When ferric oxide [#12] is calculated with r2SCAN+U, the average volume per atom is 11.0 Å³ per atom. Experimentally, Fe2O3 (R-3c) has a volume of 10.09 Å³/atom (diffraction).

We ran r2SCAN meta-GGA on CsIr2As2 [I4/mmm] and found that its average volume per atom is 24.1 Å³ per atom.

We ran GGA-PBE on K2TaWO6 [#225] and found that its average volume per atom is 12.7 Å³ per atom.

When cubic cesium europium chloride is calculated with r2SCAN meta-GGA, the average volume per atom is 35.7 Å³ per atom.

When Cs2Au2Bi [#15] is calculated with r2SCAN meta-GGA, the average volume per atom is 40.6 Å³ per atom.

When LiSrSF [#129] is calculated with r2SCAN meta-GGA, the average volume per atom is 17.5 Å³ per atom.

We ran GGA-PBE on Li4TeI2 [#111] and found that its average volume per atom is 39.9 Å³ per atom.

We ran r2SCAN meta-GGA on Pd2Sb [#36] and found that its average volume per atom is 17.6 Å³ per atom.

We ran GGA-PBE on V6GeSe [#200] and found that its average volume per atom is 13.3 Å³ per atom.

When MgMn2Ni4Al [#123] is calculated with r2SCAN meta-GGA, the average volume per atom is 12.4 Å³ per atom.

We ran r2SCAN meta-GGA on ScH3 [Fm-3m] and found that its average volume per atom is 6.7 Å³ per atom.

We ran r2SCAN+D4 on Bi2TaO4F3 [#8] and found that its average volume per atom is 12.8 Å³ per atom.

When KTlPb [#194] is calculated with HSE06 hybrid DFT, the average volume per atom is 41.4 Å³ per atom.

When β-In2Se3 [R-3m] is calculated with GGA-PBE, the average volume per atom is 28.3 Å³ per atom. As measured, In2Se3 (R-3m) has a volume of 27.85 Å³/atom (diffraction).

When PdPtBr4 [#84] is calculated with r2SCAN+rVV10, the average volume per atom is 27.9 Å³ per atom.

When Li7Ni2Cl11 [C2/m] is calculated with r2SCAN+U, the average volume per atom is 18.9 Å³ per atom.